Cd2SSe [P3m1] by PBEsol+D3(BJ) -> electron effective mass m* 0.07 mₑ
Ba4HfO12Pb2Zr [I4/mmm] by SevenNet-l3i5 (machine-learned potential) -> incompressibility 126 GPa
rock-salt BP by DFT (LDA) -> cell volume per atom 9.8 A^3/atom; vs experimental value: BP (F-43m): volume = 11.77 Å³/atom (diffraction)
S2Se4Zr3 [P-3m1], neutral V_Zr defect (next to 6 Se), 36-atom host supercell by DFT (r2SCAN) (remark: doubtful: the moment doesn't fit the electron count, so bands are partly filled on this k-mesh) -> net μ_spin per cell 3.551 Bohr magnetons, maximum site-projected spin moment 0.379 Bohr magnetons
CdO2Zn [Pmm2], neutral V_Cd defect, 32-atom supercell, +1% in-plane biaxial strain, (100)-oriented in the ordered crystal's frame, pure-element reservoirs by DFT (r2SCAN) (remark: doubtful: it includes the strain energy of another functional's geometry) -> defect formation energy 5.25 eV
hexagonal GaInO3 by DFT-PBEsol -> cell volume per atom 11.5 A^3/atom; vs experimental value: volume = 11.42 Å³/atom (diffraction)
Cu3Sb, thin film exposing the (100) face, ca. 9 Å thick by DFT-PBE -> a-axis lattice constant 5.192 Å, cell parameter along the b axis 5.475 Å, mean nearest-neighbour (NN) spacing 2.591 Å, thickness between the outermost atoms 6.734 Å
AgBr5ClCs2In [I4mm] by DFT-PBEsol -> cell volume per atom 31.7 A^3/atom
SSeZr [P3m1], atomically thin sheet, thickness 1 layer by DFT (LDA) (remark: doubtful) -> electron affinity 5.42 eV
In5PAs4 [Cm], neutral Cu interstitial, 30-atom cell, from the pure elements by DFT-PBEsol (remark: doubtful: the cell, or its vacuum, may be too small for this result) -> defect formation energy 1.39 eV
MoTe2 [P2_1/m], atomically thin sheet, 2 monolayers by rev-vdW-DF2 -> DOS near EF (about ±0.2 eV) 0.266 states/eV per atom
KRbNO8Br [F222] by vdW-DF (remark: doubtful: the average over energy may be far from the value at the Fermi level itself, and can even change the other way) -> DOS near EF (about ±0.4 eV) 0.625 states/eV per atom
In3P2Sb [I-4m2], (100) surface, 8.8 Å thick film by DFT-PBE -> ionization potential 4.70 eV
GeSi5 [Imm2], (100) surface, 5.8 Å slab, dangling bonds saturated with H by DFT-PBEsol -> electron affinity 3.42 eV
CGe3 [P-6m2], (11-20) surface, 5.4 Å thick film by DFT-PBEsol -> E_surf 0.34 J/m²
HfO4W [Pc] by DFT-PBE -> DOS near EF (about ±0.4 eV) 0.362 states/eV per atom
Al3FeLu2 [R-3m], neutral V_Al defect, relative to the pure elements, supercell of 24 atoms by DFT-PBE -> defect formation energy 2.22 eV
AlGa2Sb3 [P3m1], neutral V_Sb defect (site 2 of 6), relative to the pure elements, supercell of 36 atoms by PET-OMat-S (machine-learned potential) -> defect formation energy 2.62 eV
Hg4Se5Zn [R3m] by DFT-PBE -> cell volume per atom 29.2 A^3/atom
HgZnSe2 [P63mc] by DFT-PBE -> cell volume per atom 27.0 A^3/atom
CoNiPt [P3m1], (11-20) surface, 6.6 Å thick film by EAM (force field) -> E_surf 2.47 J/m²
HgSeTeZn [R3m], Cu_Zn defect, substitution level 1/7 by DFT-PBEsol -> a-axis lattice constant 4.290 Å, c-axis lattice parameter 21.05 Å, average distance from the dopant site to its 4 nearest neighbors 2.493 Å, atomic volume change ΔΩ/Ω0 -1.150 %
β-MnNi, (110) surface, 10.1 Å thick film by DFT-PBEsol -> WF 4.72 eV
O4RuTi [Cmmm], (100) surface, 6.5 Å thick film by DFT-PBE -> DOS near EF (about ±0.2 eV) 0.419 states/eV per atom, spin polarization around the Fermi energy -41.41 %, maximum site-projected spin moment 0.927 Bohr magnetons